ZrSnS2Se2 in Pm; B1WC (remark: doubtful: the step to a band edge, which was taken from another method's bands, may not hold here); calculated minimum direct band gap: 1.123 eV
Cd6ZnSe3Te4 in R3m; HSE06; calculated minimum direct band gap: 1.053 eV
CsKF2 in R-3m; HSE06; calculated minimum direct band gap: 7.694 eV
GaAl2N3 in Immm, -2.4% strain applied along the [010] axis; LDA (VWN); calculated minimum direct band gap: 2.626 eV; vs expt.: GaAl2N3 (alloy, P63mc): band gap = 4.87 eV (film, optical transmittance and reflectance)